crystal, space group, case, method, remark, result, experiment
SnSiC2, "P63mc, No. 186", "(0001) biaxial strain, ε = -1.6%", PBE, -, softest optical mode frequency at q = 0 (negative if unstable) 81.61 cm-1, -
TaP, "P-6m2, No. 187", -, r2SCAN, -, "near-Fermi-level density of states (DOS, window half-width ≈ 0.2 eV) 0.134 states/eV per atom", -
Ga2Pb, "P-3m1, No. 164", at the lattice parameters of Al2Pb, r2SCAN, -, "near-Fermi-level density of states (DOS, window half-width ≈ 0.2 eV) 0.439 states/eV per atom; average Fermi velocity 13.34 10⁵ m/s", -
Hf3ZrO8, "P1, No. 1", "(001) biaxial strain, ε = +0.75%", HSE06@PBE, -, computed smallest direct gap 6.339 eV, -
SnSiO4, "F-43m, No. 216", -, rigid-ion Morse (force field), -, softest optical mode frequency at q = 0 (negative if unstable) 76.61 cm-1, -
Cu6TaNbTe8, "P-42m, No. 111", -, PBE+rVV10L, doubtful: it includes the strain energy of another functional's geometry, formation energy from the elements -0.23 eV per atom, -
SnGeSiN4, "Cm, No. 8", "(001) biaxial strain, ε = -0.5%", PBEsol, -, lattice constant a 10.15 angstrom; cell length b 5.909 angstrom; lattice parameter c 5.904 angstrom; D_calc 6.305 g cm⁻³; mean nearest-neighbour (NN) spacing 1.897 angstrom; distance from nitrogen to the closest atom in its first coordination shell 1.779 angstrom, -
CoTe, "P63/mmc, No. 194", -, MACE-MPA-0 (machine-learned potential), -, softest optical mode frequency at q = 0 (negative if unstable) 68.78 cm-1, -
PbBi2SnO6, "R3, No. 146", "(10-10)-plane biaxial strain: +2%, cell clamped out of plane", LDA, doubtful, energy relative to the unstrained structure 5.558 meV atom⁻¹, -
Ta2WMoS8, "Pmm2, No. 25", +2.4% axial strain in the [100] direction, PBE+D3(BJ), -, mean atomic volume 18.4 A^3/atom, -
MgZnAsCl, P3m1, at 3 GPa, LAK, doubtful: the gap is so narrow that the bands may be crossed or inverted, computed smallest direct gap 0.220 eV, -
RbKSn2O3, "R-3m, No. 166", "(0001) biaxial strain, ε = -0.5%", PBEsol, -, computed band-gap energy 0.89 eV, -
InAgO, "Pma2, No. 28", -, rev-vdW-DF2, -, D_calc 6.915 g cm⁻³; mean nearest-neighbour (NN) spacing 2.150 angstrom; lattice constant a 6.897 angstrom; cell length b 4.017 angstrom; lattice parameter c 8.275 angstrom; average Ag-site bond length (2 nearest neighbors) 2.147 angstrom, -
Ti2RuIrO8, Cmm2, -, SevenNet-0 (machine-learned potential), -, softest optical mode frequency at q = 0 (negative if unstable) 81.25 cm-1, -
Pt4SSe3Te4, "P3m1, No. 156", -1% axial strain in the [0001] direction, PBE+D3(BJ), -, "near-Fermi-level density of states (DOS, window half-width ≈ 0.4 eV) 0.344 states/eV per atom", -
V2HfMoO8, "Cmmm, No. 65", -, SCAN, -, "near-Fermi-level density of states (DOS, window half-width ≈ 0.4 eV) 0.353 states/eV per atom; near-EF spin polarization 99.76 %; largest single-site spin moment (m_max) 1.430 μ_B", -
Ta3Mo2CrN6, "C2/m, No. 12", "(001)-plane biaxial strain: -2.25%, cell clamped out of plane", PBE, -, "near-Fermi-level density of states (DOS, window half-width ≈ 0.4 eV) 0.362 states/eV per atom; energy relative to the unstrained structure 26.41 meV atom⁻¹; average in-plane normal stress (+ tensile, − compressive) -18.79 GPa", -
Ti3Co3Ge2Si, "P-6, No. 174", "(10-10) biaxial strain, ε = +1.5%", PBEsol, -, net spin moment 0.00 μ_B/atom, -
TiTaNbC3, P-3m1, P-3m1 order with 33% unlike pairs, SevenNet-l3i5 (machine-learned potential), -, mean atomic volume 11.0 A^3/atom, -
HgZnSe2, "P3m1, No. 156", "P3m1 chemical order, 12% hetero-pairs", r2SCAN, -, mean atomic volume 26.1 A^3/atom, -
Sr2HfSnS6, "P-3m1, No. 164", at 4.5 GPa, PET-OMat-S (machine-learned potential), -, mean atomic volume 22.8 A^3/atom, -
InAlPAs, "P3m1, No. 156", "(0001)-plane biaxial strain: -2.4%, cell clamped out of plane", PBE, -, mean nearest-neighbour (NN) spacing 2.461 angstrom; distance from phosphorus to the closest atom in its first coordination shell 2.419 angstrom; first-shell P bond distance (max.) 2.555 angstrom, -
Be2Tm2Cr5B2, "C2/m, No. 12", -, PBE, -, lattice constant a 11.24 angstrom; cell length b 4.827 angstrom; lattice parameter c 6.692 angstrom; conventional unit cell angle β 126.5 deg, -
YOCl, P4/nmm, -, PBEsol, -, mean atomic volume 16.4 A^3/atom, volume = 16.75 Å³/atom (diffraction)